compound; symmetry; system; observed; method; remark; bulk modulus B [GPa]
elpasolite Rb2NaYF6; Fm-3m; -; -; vdW-DF-cx; -; 36
CdMnO2; C2/m; -; -; PBE; -; 136
In3GaSe3S; No. 156; -; -; PBE+D3(BJ); -; 29
Sc2FeAlO6; No. 146; -; -; PET-OMat-S (machine-learned potential); -; 178
In7AlP3Sb5; P3m1; -; -; PET-OMat-S (machine-learned potential); -; 43
FeCo2Cu; No. 123; -; -; EAM (force field); -; 144
HfZr3O8; No. 6; -; -; MACE-MPA-0+D3(BJ) (machine-learned potential); -; 162
Fe2RuNi; No. 10; -; -; SevenNet-l3i5 (machine-learned potential); -; 242
Al4PAs2Sb; Pm; -; -; PET-MAD-S 1.6 (machine-learned potential); -; 65
TiAgCu2; No. 225; -; -; EAM (force field); -; 109
Ni3Au3Sn2; Pm; -; -; PET-OMat-S (machine-learned potential); -; 124
antiperovskite La3InC; -; -; -; PBE; -; 56
Co2Te3; No. 148; -; -; MACE-MPA-0 (machine-learned potential); -; 71
Ba2PbSnO6; No. 225; -; -; SevenNet-l3i5+D3(BJ) (machine-learned potential); -; 131
HfGeO4; P2/c; -; HfGeO4 (I41/a): bulk modulus = 242 GPa (high-pressure angle-dispersive powder X-ray diffraction); SevenNet-l3i5+D3(BJ) (machine-learned potential); -; 176
rhombohedral Sb; No. 166; -; bulk modulus = 38.3 GPa (measurement temperature between 1 and 300 K); PBEsol; -; 45
HfZrN2; P4/mmm; -; -; PBE; -; 250
Co3Cu; No. 187; -; -; PET-OMat-S (machine-learned potential); -; 172
ZnSO4; No. 216; -; -; MACE-MPA-0+D3(BJ) (machine-learned potential); -; 67
CuZn; No. 221; cell parameters taken from AuZn; unstrained CuZn (Pm-3m): bulk modulus = 116.2 GPa (298 K, adiabatic); WC; -; 34
TiMoCo2; Fm-3m; -; -; PBE; -; 197
MoVC; No. 156; -; -; PET-OMat-S (machine-learned potential); -; 235
Nb2WMo2; No. 166; -; -; PET-OMAD-S (machine-learned potential); -; 220
Al3NPAs; No. 156; -; -; PET-MAD-S 1.6 (machine-learned potential); -; 95
bcc Fe; -; -; bulk modulus = 168 GPa (293 K); r2SCAN; -; 178
Sc5Al2N7; No. 12; -; -; PET-OMAD-S (machine-learned potential); -; 211
InGaAlN3; P3m1; -; -; PBEsol; -; 169
ScGa2N3; Cm; -; -; PET-MAD-S 1.6 (machine-learned potential); -; 166
RbAgF3; No. 221; -; -; SevenNet-0 (machine-learned potential); -; 42
MnZnO2; No. 8; -; -; rigid-ion Morse (force field); doubtful; 114
Cs3CdCl5; I4/mcm; -; -; SevenNet-l3i5+D3(BJ) (machine-learned potential); -; 12
L12-ordered CuAu3; -; -; -; EAM (force field); -; 157